DFT results

crystal & space group & expt. & theory & remark & result \\
\hline
NaNi2O4 & Pm & - & r2SCAN meta-GGA & the magnetic order is undecided & highest magnetic moment on any atom 0.82 Bohr magnetons; saturation magnetic polarisation J_s 0.15 T; magnitude of the spin polarisation of the Fermi-level density of states 100 %; E(lowest non-FM order) − E(FM) 0.0 meV per magnetic atom \\
Ba3RhN3 & P63/m & - & r2SCAN+rVV10 & - & highest magnetic moment on any atom 0.21 Bohr magnetons; saturation magnetic polarisation J_s 0.09 T; magnitude of the spin polarisation of the Fermi-level density of states 62 % \\
CaIrO3 & Cmcm & saturation moment per atom = 0.008 μB (polycrystal, 5 K, SQUID magnetometry) & r2SCAN meta-GGA & the magnetic order is undecided & highest magnetic moment on any atom 0.41 Bohr magnetons; saturation magnetic polarisation J_s 0.00 T; magnitude of the spin polarisation of the Fermi-level density of states 0.0 %; E(lowest non-FM order) − E(FM) -2 meV per magnetic atom \\
Zr5RuSn2 & I4/mcm & - & r2SCAN+rVV10 & the magnetic order is undecided & highest magnetic moment on any atom 0.10 Bohr magnetons; saturation magnetic polarisation J_s 0.06 T; magnitude of the spin polarisation of the Fermi-level density of states 7 %; E(lowest non-FM order) − E(FM) 2 meV per magnetic atom \\
LiUSiO5 & Aem2 & - & r2SCAN meta-GGA & - & highest magnetic moment on any atom 0.89 Bohr magnetons; saturation magnetic polarisation J_s 0.00 T; E(lowest non-FM order) − E(FM) -7 meV per magnetic atom \\
Ni4SiP7 & P1 & - & r2SCAN meta-GGA & the magnetic order is undecided & highest magnetic moment on any atom 0.24 Bohr magnetons; saturation magnetic polarisation J_s 0.05 T; magnitude of the spin polarisation of the Fermi-level density of states 71 %; E(lowest non-FM order) − E(FM) 0.4 meV per magnetic atom \\
Sc2ZrN & P63/mmc & - & r2SCAN meta-GGA & the magnetic order is undecided & highest magnetic moment on any atom 0.08 Bohr magnetons; saturation magnetic polarisation J_s 0.09 T; magnitude of the spin polarisation of the Fermi-level density of states 29 %; E(lowest non-FM order) − E(FM) 2.5 meV per magnetic atom \\
chromium(II) bromide & P42/mnm & - & r2SCAN+rVV10 & - & highest magnetic moment on any atom 3.57 Bohr magnetons; saturation magnetic polarisation J_s 0.58 T; E(lowest non-FM order) − E(FM) 15 meV per magnetic atom \\
Li2CoO3 & C2/m & - & HSE06 hybrid DFT & - & highest magnetic moment on any atom 0.92 Bohr magnetons; saturation magnetic polarisation J_s 0.00 T; E(lowest non-FM order) − E(FM) -6 meV per magnetic atom \\
NaCrFeAs2 & I-4m2 & - & r2SCAN meta-GGA & - & highest magnetic moment on any atom 3.07 Bohr magnetons; saturation magnetic polarisation J_s 0.00 T; magnitude of the spin polarisation of the Fermi-level density of states 0.0 %; E(lowest non-FM order) − E(FM) -133 meV per magnetic atom \\
LaRhBi & F-43m & - & r2SCAN+rVV10 & the magnetic order is undecided & highest magnetic moment on any atom 0.18 Bohr magnetons; saturation magnetic polarisation J_s 0.06 T; magnitude of the spin polarisation of the Fermi-level density of states 29 %; E(lowest non-FM order) − E(FM) 1.2 meV per magnetic atom \\
Ti2Sn & P63/mmc & - & r2SCAN+rVV10 & the magnetic order is undecided & highest magnetic moment on any atom 0.08 Bohr magnetons; saturation magnetic polarisation J_s 0.01 T; magnitude of the spin polarisation of the Fermi-level density of states 3 %; E(lowest non-FM order) − E(FM) 0.0 meV per magnetic atom \\
bismuth nickelate & R3c & BiNiO3 (P-1): ordered moment = 1.76 μB (for Ni, 5 K, neutron powder diffraction) & r2SCAN meta-GGA & - & highest magnetic moment on any atom 1.41 Bohr magnetons; saturation magnetic polarisation J_s 0.00 T; E(lowest non-FM order) − E(FM) -5 meV per magnetic atom \\
BaMn2Ge2O7 & Cmcm & - & r2SCAN meta-GGA & - & highest magnetic moment on any atom 3.99 Bohr magnetons; saturation magnetic polarisation J_s 0.00 T; E(lowest non-FM order) − E(FM) -53 meV per magnetic atom \\
CePdCdIn & F-43m & - & GGA-PBE & - & highest magnetic moment on any atom 0.68 Bohr magnetons; saturation magnetic polarisation J_s 0.00 T; magnitude of the spin polarisation of the Fermi-level density of states 0.0 %; E(lowest non-FM order) − E(FM) -23 meV per magnetic atom \\
BaCo2P2 & I4/mmm & - & r2SCAN+rVV10 & the magnetic order is undecided & highest magnetic moment on any atom 0.53 Bohr magnetons; saturation magnetic polarisation J_s 0.13 T; magnitude of the spin polarisation of the Fermi-level density of states 40 %; E(lowest non-FM order) − E(FM) 1 meV per magnetic atom \\